First-principles data

With PET-OMat-S (machine-learned potential), we obtain for Ti2RuAl3 [I-4m2] (-1.2% biaxial strain in the (001) plane) an energy relative to the unstrained structure of 2.341 meV per atom and a mean biaxial stress (tension positive) of -2.045 GPa.
With r²SCAN+D3(BJ), we obtain for CeOS [F-43m] a lowest zone-center optical phonon frequency (negative if imaginary) of 142.6 cm-1.
With PET-MAD-S 1.6 (machine-learned potential), we obtain for L12 LaPd3 [Pm-3m, no. 221] a bulk modulus K of 105 GPa.
Calculations on RuNi3Ge3Si [Pm, no. 6] (+1.2% biaxial strain in the (001) plane) with SevenNet-0 (machine-learned potential) (remark: doubtful: it relaxed to a cell whose proportions differ from the given one's by over 8%) yield an energy relative to the unstrained structure of 1.494 meV per atom and a mean biaxial stress (tension positive) of 1.397 GPa.
With DFT (PBEsol), we obtain for W3Hf5Si6Ge2 [Pmm2, no. 25] an average DOS within approximately ±0.4 eV of the Fermi level of 0.448 states/eV per atom.
With DFT (PBE), we obtain for TiVO4 [Cm, no. 8] (+2% uniaxial strain along [010]) a maximum site-projected spin moment of 0.999 μB, an energy relative to the unstrained structure of 3.153 meV per atom and a uniaxial stress σ (positive in tension) of 4.434 GPa.
With LDA (VWN), we obtain for HfPtS4 [P2/m, no. 10] (+1.6% biaxial strain in the (001) plane, other dimensions held) (remark: doubtful: the k-points may have missed a band edge, or a crossing of bands) an effective mass of electrons of 0.44 m0.
Calculations on D022 TaAl3 [I4/mmm] with optB88-vdW (remark: without LO-TO splitting) yield an ω_max(Γ) of 346 cm-1.
Calculations on HfSnO4 [F-43m] with DFT (PBE) (remark: without LO-TO splitting) yield an ω_max(Γ) of 940 cm-1.
With DFT (PBE), we obtain for ordered ZnS0.6Se0.4 [Cm, no. 8] a theoretical direct gap Eg,dir of 1.749 eV.
Calculations on a free-standing 2D crystal of Sn2CO2 with WC yield an E_vac − E_VBM of 7.20 eV.
Calculations on FeRhNiAl [Pmmm, no. 47] (on the lattice of FeRhPtAl) with DFT (PBEsol) yield a magnetic moment per atom of 0.96 μB per atom.
Calculations on rocksalt zirconium nitride with DFT (PBE) yield an atomic volume of 12.0 Å³/atom. Measurements on ZrN (Fm-3m) find a volume of 11.99 Å³/atom (diffraction).
With SevenNet-l3i5+D3(BJ) (machine-learned potential), we obtain for Cd3In2SnO8 [Cm, no. 8] (-0.8% biaxial strain in the (010) plane) an atomic volume of 14.5 Å³/atom.
Calculations on a free-standing 2D crystal of GaSe (gallium selenide) with DFT (PBEsol) yield an average in-plane Young's modulus of the sheet of 70.99 N/m.
With HSE06@PBE, we obtain for Ge5HfN8 [I-4, no. 82] a theoretical direct gap Eg,dir of 2.763 eV.
With PBE+D3(BJ), we obtain for SiAsCl [Ima2, no. 46] (at 1 GPa) an effective mass of electrons of 0.51 m0.
Calculations on SnGeSi2O8 [Pmmm, no. 47] with DFT (PBEsol) yield a distance from Ge to its farthest first-shell neighbor of 1.974 angstrom.
Calculations on CoAg [Cmmm, no. 65] with DFT (PBE) (remark: without LO-TO splitting) yield an ω_max(Γ) of 210 cm-1.
Calculations on laffittite (AgHgAsS3) (-0.5% biaxial strain in the (001) plane) with PBE+D3(BJ) (remark: doubtful) yield a harmonic average of the effective mass of holes over crystal directions of 1.117 m0.
With rigid-ion Morse (force field), we obtain for Ba2ZrTiO6 [P4mm, no. 99] (remark: doubtful) a G_Hill of 96.01 GPa, an isotropic Young's modulus in the Voigt–Reuss–Hill (VRH) scheme of 242.6 GPa, a c11 of 310.7 GPa, a c12 of 96.79 GPa, a c13 of 104.1 GPa and a c33 of 305.5 GPa.
With GFN1-xTB (tight binding), we obtain for Ga3PAs2 [Imm2, no. 44] a bulk modulus K of 61 GPa.
With AM05, we obtain for PtCoSi2 [Pmn21, no. 31] a ΔEf of -0.66 eV atom⁻¹.
With MACE-MPA-0 (machine-learned potential), we obtain for GaAs (gallium arsenide) [P63/mmc, no. 194] an atomic volume of 19.5 Å³/atom. Measurements on GaAs (F-43m) find a volume of 22.59 Å³/atom (diffraction).